Calculated properties

a KIrS2(11-20) slab (R-3m, #166) (7.4 Å film) was studied in r2SCAN meta-GGA, where its electron affinity (EA) equals 3.01 eV.
Within r²SCAN+D3(BJ), the (10-11) surface of SrTiO3 (R-3) (4.4 Å film) is found to have an electron affinity (EA) of 1.02 eV. Measurements on SrTiO3 (perovskite, Pm-3m) find an electron affinity of 4.1 eV (single crystal).
Within r2SCAN meta-GGA, a CaYCuTe3(010) slab (P21/m, #11) (6.3 Å film) is found to have an electron affinity (EA) of 3.75 eV.
An ultrathin sheet of Ge4SSe3 (Cmc21, #36) (1 layer) was studied in HLE16, where its electron affinity (EA) equals 4.18 eV.